Computed values

the cesium indium arsenide Cs6InAs3 (P21/m) was studied in DFT-PBE, where its cell volume per atom equals 42.7 Å³/atom. As measured, Cs6InAs3 (P21/m) has a volume of 39.83 Å³/atom (diffraction).
Within r2SCAN+rVV10, the indium tantalum sulfide InTaS2 (P63/mmc) is found to have a cell volume per atom of 20.6 Å³/atom.